When ScTaC2 (R-3m) is calculated with SevenNet-0 (machine-learned potential), the energy of formation is -0.76 eV/atom.

When layered perovskite Sr2MoO4 (I4/mmm) (+1.2% uniaxial strain along [110]) is calculated with GGA-PBEsol, the lattice constant a is 3.887 Å, the lattice constant c is 12.78 Å, the density is 5.767 g/cm³, the mean distance to the nearest neighbour is 2.116 Å, the shortest distance from Mo to its first shell of neighbours is 1.944 Å and the longest distance from Mo to its first shell of neighbours is 2.092 Å. Experiment gives unstrained Sr2MoO4 (K2MgF4 type, I4/mmm) a = 3.92, c = 12.84 Å.

We ran GGA-PBEsol on ilmenite-type MnGeO3 (R-3) (at 20 GPa) (remark: doubtful) and found that its hole mass (harmonic mean over directions) is 2.530 m_e.

We ran PBE+D3(BJ) on Si4CGe3 (#38) and found that its density of states within about 0.2 eV of the Fermi level is 0.122 states/eV per atom.

We ran HSE on CdZn2Al2O6 (R3m) and found that its theoretical band gap is 2.19 eV.

We ran r²SCAN+D3(BJ) on V3Bi3N8 (#6) ([100] axis strained by -2.4%, remaining dimensions unchanged) and found that its theoretical smallest direct gap is 0.854 eV.

We ran RPBE on Al4PAs3 (#25) and found that its theoretical smallest direct gap is 1.561 eV.

When ZnLi2O4 (#141) is calculated with MACE-MPA-0 (machine-learned potential) (remark: doubtful), the lowest optical phonon at the zone centre (negative if imaginary) is -95.73 cm⁻¹.

When CuAu-I-type MnPt (uniaxially strained by +3% along [001]) is calculated with PET-OMat-S (machine-learned potential) (remark: doubtful: it relaxed to a cell whose proportions differ from the given one's by over 8%), the volume is 15.1 Å³/atom. In experiments on unstrained MnPt (P4/mmm), the volume is 14.66 Å³/atom (diffraction).

We ran DFT-LDA on Sc2O3 (#167) (same cell size and shape as In2O3) and found that its theoretical band gap is 3.78 eV. When unstrained Sc2O3 (Ia-3) is measured, the band gap is 5.9 eV (single crystal).

We ran GGA-PBE on Ag3Rh3Sb2 (#99) (same cell size and shape as Co3Ag3Sb2) and found that its density of states within about 0.2 eV of the Fermi level is 0.539 states/eV per atom.

We ran EAM (force field) on NiCoFe (#10) and found that its volume is 11.2 Å³/atom.